DFT results

Q: What does r²SCAN give for Ag2In2Sn (space group P4/mbm)?
A: The average volume per atom is 22 Å³/atom.

Q: What does PET-MAD-S 1.6+D3(BJ) (machine-learned potential) give for Ga1 In2 P2 Sb1 (space group I-4m2)?
A: The average volume per atom is 26 Å³/atom.

Q: What does MACE-MPA-0 (machine-learned potential) give for IrRu3O8 (iridium ruthenium oxide) (space group Immm)?
A: The average volume per atom is 11 Å³/atom.

Task: estimate the GFN1-xTB (tight binding) result for wurtzite BP (space group P6_3mc).
Answer: average volume per atom 12 Å³/atom
In the lab, BP (F-43m) shows a volume of 11.68 Å³/atom (diffraction).

Task: estimate the PET-OMat-S (machine-learned potential) result for the U-Ir-In compound U2Ir2In (space group P4/mbm).
Answer: average volume per atom 21 Å³/atom

Task: estimate the GGA-PBEsol result for Ba4 Co4 Ge1 Si3 (space group I4mm).
Answer: average volume per atom 25 Å³/atom

Task: estimate the r²SCAN result for Ge1 Hf1 Ni1 Si1 Zr1 (space group Cm).
Answer: average volume per atom 16 Å³/atom

Q: What does GGA-PBEsol give for Sc6 Se1 Te2 (space group C2/m)?
A: The average volume per atom is 22 Å³/atom.

Task: estimate the HSE result for Sr2TaN3 (strontium tantalum nitride) (space group C2/c).
Answer: average volume per atom 18 Å³/atom
When it is measured, the volume is 17.68 Å³/atom (diffraction).

Q: What does r²SCAN give for Hf3Ir3GaGe2 (hafnium iridium gallium germanide) (space group P-62m)?
A: The average volume per atom is 16 Å³/atom.

Task: estimate the GGA-PBEsol result for Ge1 O4 Ti1 (space group C2/m).
Answer: average volume per atom 11 Å³/atom

Task: estimate the HSE result for KBaHgSb (potassium barium mercury antimonide) (space group F-43m).
Answer: average volume per atom 36 Å³/atom

Q: What does PET-OMat-S (machine-learned potential) give for the Ti-Mn-Rh compound Ti4MnRh3 (space group P4/mmm)?
A: The average volume per atom is 14 Å³/atom.

Q: What does GGA-PBEsol give for the Ta-V-Ga compound TaV4Ga3 (space group Immm)?
A: The average volume per atom is 14 Å³/atom.

Task: estimate the r²SCAN+rVV10 result for the La-Ni-Rh-Sn compound LaNiRhSn2 (space group P4/nmm).
Answer: average volume per atom 21 Å³/atom

Q: What does PET-OMat-S (machine-learned potential) give for the Nb-Pt compound NbPt2 (space group Fmmm)?
A: The average volume per atom is 17 Å³/atom.
When NbPt2 (Immm) is measured, the volume is 15.60 Å³/atom (diffraction).

Task: estimate the GGA-PBEsol result for Ge1 H3 K1 (space group P2_1/m).
Answer: average volume per atom 16 Å³/atom

Task: estimate the GGA-PBEsol result for the Sc-Zn-Al compound Sc5Zn4Al (space group P4/mmm).
Answer: average volume per atom 18 Å³/atom

Q: What does PET-OMat-S (machine-learned potential) give for the Sr-Pt-In compound Sr2PtIn6 (space group P-3m1)?
A: The average volume per atom is 27 Å³/atom.

Q: What does HSE give for B1 K1 S2 (space group R-3c)?
A: The average volume per atom is 26 Å³/atom.
In experiments on it, the volume is 24.41 Å³/atom (diffraction).

Q: What does r²SCAN give for Ag2 Au2 Bi1 In2 Sb1 (space group Amm2)?
A: The average volume per atom is 23 Å³/atom.

Q: What does SCAN+rVV10 give for ErOs2Si2 (erbium osmium silicide) (space group I4/mmm)?
A: The average volume per atom is 16 Å³/atom.
As measured, it has a volume of 16.31 Å³/atom (diffraction).

Task: estimate the GGA-PBEsol result for the Zn-Al compound Zn4Al (space group R-3m).
Answer: average volume per atom 15 Å³/atom

Task: estimate the GGA-PBEsol result for Mg1 S2 Se2 Zn3 (space group Pm).
Answer: average volume per atom 22 Å³/atom

Q: What does GGA-PBEsol give for F2 Fe2 O1 Se2 Sr2 (space group I4/mmm)?
A: The average volume per atom is 17 Å³/atom.

Q: What does GGA-PBEsol give for YAuAgIn (space group F-43m)?
A: The average volume per atom is 20 Å³/atom.

Task: estimate the r²SCAN result for Nb10PtAu (space group P-1).
Answer: average volume per atom 18 Å³/atom

Q: What does GGA-PBEsol give for the Ti-Mn-Cd compound TiMn2Cd (space group P4/mmm) (remark: doubtful)?
A: The average volume per atom is 14 Å³/atom.

Q: What does GGA-PBEsol give for the Mg-Sc-Ni compound MgScNi (space group P-62m)?
A: The average volume per atom is 17 Å³/atom.

Task: estimate the GGA-PBEsol result for VRu3 (space group P63/mmc).
Answer: average volume per atom 13 Å³/atom

Q: What does GGA-PBEsol give for ScMoO2 (scandium molybdenum oxide) (space group R-3m)?
A: The average volume per atom is 12 Å³/atom.

Task: estimate the HSE06+D3 result for Zr3Pt2Se10 (zirconium platinum selenide) (space group C2/m).
Answer: average volume per atom 25 Å³/atom